| Formula | Symmetry | Case | Theory | Remark | Calculated smallest direct gap [eV] | lab value |
|---|---|---|---|---|---|---|
| MgZn3O4 | Amm2 | +1.5% uniaxial strain along [001] | HSE06@PBE | - | 2.965 | Mg0.25Zn0.75O (alloy, wurtzite, P63mc): band gap 3.8 eV (film, 300 K, optical absorption) |
| monoclinic Sr2InTaO6 | C2/m | under biaxial strain of +3% in the (100) plane, other dimensions fixed | HSE06@PBE | - | 5.090 | unstrained Sr2InTaO6 (P21/c): band gap 3.84 eV (powder, diffuse reflectance) |
| TiO2-II | Pbcn | -0.5% uniaxial deformation along [001] | r2SCAN0 | - | 5.349 | unstrained TiO2 (anatase, I41/amd): smallest direct gap 3.5 eV |
| wurtzite SiGe | - | - | DFT-PBE | - | 0.393 | - |
| rhombohedral MgAl2S2Se2 | R-3m | - | SCAN | - | 2.962 | - |
| ZrTi3O8 | P-4m2 | -2.4% biaxial strain in the (110) plane | GW (G0W0 from PBEsol) | - | 3.807 | - |
| GeSb2Se4 | - | sheet | r2SCAN+rVV10 | - | 0.531 | - |
| trigonal Ge2BiGaS5 | P3m1 | - | rev-vdW-DF2 | - | 0.573 | - |
| orthorhombic Ga2Al2AsP3 | Fmm2 | +2% uniaxial deformation along [010] | HSE06@PBE | - | 2.055 | - |
| orthorhombic TiSi2O6 | C222 | at 2 GPa | DFT-PBE | - | 4.323 | - |
| tetragonal PbCO4 | I41md | - | PBE+D3(BJ) | doubtful: the gap is so narrow that the bands may be crossed or inverted | 0.106 | - |
| rhombohedral Zn5S2Te3 | R3m | -2.25% uniaxial deformation along [1-100] | DFT-PBEsol | - | 0.173 | - |